Calculated properties

We ran PBEsol+DMFT on ZrHf₄Co (P4/mmm) and found that its largest lasting moment of a d shell in the paramagnet is 0.422 μB, its largest instantaneous moment of a d shell is 1.472 μB and its mass enhancement of the quasiparticles is 1.196.

When YNiLi (Pmma) (in the unit cell of YNiCu) is calculated with TM (remark: doubtful: the cell isn't fully relaxed), the density of states within about 0.2 eV of the Fermi level is 0.702 states/eV per atom.

We ran r2SCAN meta-GGA on Ba₂AcLaO₄I₂ (Cm) and found that its volume is 27.0 Å³ per atom.

When L21 FeCo₂Ge is calculated with PBEsol+SOC (remark: doubtful: the average over energy may be far from the value at the Fermi level itself, and can even change the other way), the density of states within about 0.2 eV of the Fermi level is 1.144 states/eV per atom.

We ran r2SCAN meta-GGA on PtNi₇ (P6̄m2) (+1.2% (0001) biaxial strain) (remark: doubtful) and found that its energy relative to the unstrained cell is 3.734 meV/atom.

When Sc₃O (P6₃22) is calculated with DFT (PBEsol), the lowest optical phonon at the zone centre (negative if imaginary) is 147.9 cm⁻¹.

We ran HSE06 hybrid DFT on 2H-YCuO₂ (-3% (0001) biaxial strain) and found that its strain normal to the (0001) plane is 1.840 %.

We ran mTASK on SrCaSn2O6 (P4/mmm) and found that its reflectance at 589 nm is 7.895 %, its refractive index at 589 nm is 1.782, its extinction coefficient at 589 nm is 0.000, its refractive index at 193 nm is 1.992 and its extinction coefficient at 193 nm is 0.180.

We ran DFT (PBEsol) on Cd₅ZnSe₄Te₂ (P3m1) and found that its elastic constant C44 is 12.49 GPa, its Poisson's ratio (Hill average) is 0.364, its longitudinal speed of sound in a polycrystal is 3.449 km/s, its transverse speed of sound in a polycrystal is 1.595 km/s and its elastic Debye temperature is 173.7 K.

We ran r²SCAN+rVV10 on Be2Mg3Se2Te3 (R3m) (-2% biaxial strain in the (0001) plane) and found that its theoretical smallest direct gap is 1.780 eV.

When NaCuIn2Se4 (Ama2) is calculated with SevenNet-0+D3(BJ) (machine-learned potential), the highest zone-centre vibration of the computed cell is 250.1 cm⁻¹ and the energy relative to the I-42m order is 45.88 meV/atom.

We ran HSE06 hybrid DFT on La4Zn2In (R-3m) and found that its formation energy is -0.30 eV per atom.

We ran MACE-MPA-0 (machine-learned potential) on ScGeNO₂ (I2₁2₁2₁) and found that its volume is 10.5 Å³ per atom.

When Zr₂Ir (I4/mcm) is calculated with DFT (PBEsol), the volume is 19.7 Å³ per atom.

When Li4Zn3 (R-3m) (started as R-3m) is calculated with rMS-RPBEl (remark: doubtful: it includes the strain energy of another functional's geometry), the energy relative to the I4/mmm structure is -29.18 meV/atom.

We ran DFT (PBEsol) on NbMn₈Ni₃ (P3m1) and found that its formation energy is 0.05 eV per atom.

When C₆Cl₄Te₆Ru₂ (C2/m) (pressurized to 2 GPa) is calculated with rVV10 (remark: doubtful), the mean electron effective mass is 0.68 electron masses.

We ran PBEsol+DMFT on beta-manganese pyrovanadate (C2/m) (-1.6% (001) biaxial strain) and found that its theoretical band gap is 2.62 eV. Measurements on unstrained Mn2V2O7 (beta, monoclinic thortveitite-like, C2/m) find a band gap of 1.75 eV (powder, UV-vis diffuse reflectance).

When ScRh4Al3 (R-3m) is calculated with MACE-MPA-0 (machine-learned potential), the elastic constant C44 is 83.98 GPa, the Poisson's ratio (Hill average) is 0.296, the longitudinal speed of sound in a polycrystal is 6.237 km/s, the transverse speed of sound in a polycrystal is 3.359 km/s and the elastic Debye temperature is 460.0 K.

When CuScTe2 (I-42d) is calculated with HSE06 hybrid DFT, the density is 4.904 g/cm³, the mean distance to the nearest neighbour is 2.676 Å, the lattice constant a is 6.246 Å, the lattice constant c is 12.62 Å and the mean distance from the Cu site to its 4 nearest neighbours is 2.636 Å.

When Ta6PdPt (Pm-3) (+0.8% uniaxial strain along [111]) is calculated with BEEF-vdW, the density of states within about 0.2 eV of the Fermi level is 1.077 states/eV per atom, the energy relative to the unstrained cell is 0.637 meV/atom and the uniaxial stress, positive in tension is 1.485 GPa.

When Ba2RuCoO6 (Fm-3m) is calculated with DFT (PBEsol), the refractive index at 589 nm is 2.676, the refractive index at 193 nm is 1.881 and the extinction coefficient at 193 nm is 0.385.

When Sc₂HfIn (P4/mmm) is calculated with LAK, the formation energy is -0.23 eV per atom.

When Cu4NpO5 (I4/m) is calculated with PBEsol+SOC, the largest spin moment on one atom is 1.667 μB and the largest orbital moment on one atom, in size is 1.179 μB.